Computed values

Formula, Symmetry, Case, experiment, Method, Result
Zr2S, "P-3m1, trigonal", -, -, DFT-PBEsol, volume 20 Å^3/atom
SnPtS2Se2, "C2/m, monoclinic", uniaxial strain ∥ [001]: -1.6%, -, MGGAC, computed minimum direct band gap 1.653 eV
Gd2Si2O7, "C2/m, monoclinic", -, Gd2Si2O7 (P-1): volume = 12.29 Å³/atom (diffraction), DFT (r2SCAN), volume 13 Å^3/atom
FrNS3, "R3m, rhombohedral", -, -, DFT-PBEsol, formation energy from the elements 0.0 eV atom⁻¹